DFT results

CaCeAc2P4 (P2/m) by r2SCAN+rVV10 => energy of formation -1.57 eV per atom
RuYKH6 (F-43m) by DFT-r2SCAN => energy of formation -0.49 eV per atom
Pt12VY3 (P4/mmm) by DFT-r2SCAN => energy of formation -0.91 eV per atom
SnGa2Au4 (Cmmm) by DFT-r2SCAN => energy of formation -0.10 eV per atom
Cr3YO9 (P1) by r2SCAN+U => energy of formation -2.18 eV per atom
PtPd2Ti2 (Cmcm) by DFT-r2SCAN => energy of formation -0.79 eV per atom
pyrite-type platinum diantimonide (Pa-3) by DFT-r2SCAN => energy of formation -0.53 eV per atom [observed: formation enthalpy -159.6 kJ/mol (powder, high-temperature direct synthesis calorimetry)]
Na8OBr3Cl3 (R-3m) by r2SCAN+rVV10 => energy of formation -1.82 eV per atom